Computed values

According to hybrid DFT (HSE06), Zr15TaO32 (P1) has a calculated VBM–CBM gap of 1.1 eV.
At the a learned potential level, Li5GaGe2O8 (Cc) (pair: Ga Li) shows a lowest two-atom swap energy from a machine-learned potential (MLIP-relaxed cells, no DFT relaxation) of 0.60 eV and an energy above the parent crystal of the most favorable other chemical ordering, from a machine-learning interatomic potential in cells optimized by it and not by DFT (smallest cells, or any if clearly below the parent) of 2 meV/atom.
According to r2SCAN+rVV10, Cu(SCN)2 (P-1) has a max. atomic moment of 0.48 μ_B, a magnetic polarization J of 0.00 T and a min(E_non-FM) − EFM of -19 meV per magnetic atom. In experiments on it, the ordered moment is 0.3 μB (for Cu, at 1.4 K, by neutron diffraction, on a powder).
At the DFT (r2SCAN) level, Mg16Zr32CN16 (R3m) (NSP calculation) shows a mass density of 5.10 g/cm^3, a cohesive energy per atom of 5.49 eV/atom and a DOS(EF) of 0.662 per eV per atom.
At the DFT (r2SCAN) level, TbPdGe (Pnma) (remark: 4f moments left out) shows a total magnetic moment per atom of 0.0 μB/atom.
According to DFT (r2SCAN), LuN (Fm-3m) has a total magnetic moment per atom of 0.0 μB/atom.
According to DFT (r2SCAN), CoGa2F9 (C2/m) has a calculated VBM–CBM gap of 1.1 eV.
According to DFT (r2SCAN), the (013) surface of HfZnAl (Imma) has a specific surface energy of 1.9 J/m².